Calculated properties

Within DFT (PBEsol), trigonal LaAl2Ge2 in P-3m1 (+0.75% isotropic strain within the (0001) plane) is found to have a lattice constant a of 4.306 Å, a lattice constant c of 6.903 Å, a density of 5.066 g/cm³, a mean distance to the nearest neighbour of 2.671 Å, a shortest distance from Al to its first shell of neighbours of 2.563 Å and a longest distance from Al to its first shell of neighbours of 2.565 Å. Experimentally, unstrained LaAl2Ge2 (P-3m1) has a = 4.297, c = 7.013 Å (powder, X-ray diffraction).
huebnerite manganese tungsten oxide (alternating spin-up and spin-down (100) planes) was studied in PBE+U, where its volume equals 12.0 Å³ per atom. Experiment gives MnWO4 (P2/c) a volume of 11.58 Å³/atom (diffraction).
Within DFT (PBE), monoclinic SrPSe3 in P21/c (-1.5% isotropic strain within the (001) plane) is found to have an energy relative to the unstrained cell of 1.741 meV/atom and a mean in-plane stress, positive in tension of -0.549 GPa.
Within LAK, orthorhombic BaSrTa2O6 in Amm2 (remark: doubtful) is found to have a density of states at the Fermi level of 0.254 states/eV per atom.
Within PBE+D3(BJ), wurtzite InN in P63mc (+1.5% shear strain between [11-20] and [0001]) (remark: without LO-TO splitting) is found to have a highest zone-center phonon frequency of 541 cm⁻¹. In the lab, InN (F-43m) shows a highest zone-centre phonon of 457 cm⁻¹ (film, Raman scattering).
Within rev-vdW-DF2, InB7N8 in Amm2 (at 2 GPa) is found to have a lattice constant a of 2.589 Å, a lattice constant b of 12.57 Å, a lattice constant c of 9.349 Å, a density of 3.300 g/cm³, a mean distance to the nearest neighbour of 1.479 Å and a shortest distance from N to its first shell of neighbours of 1.346 Å.
trigonal Cr5Te8 in P-3m1 was studied in PET-OMat-S (machine-learned potential), where its volume equals 25.2 Å³ per atom.
Within vdW-DF-cx, trigonal CrSe2 (chromium diselenide) in P-3m1 (+1.5% isotropic strain within the (0001) plane) is found to have a net magnetic moment of 0.74 μB per atom.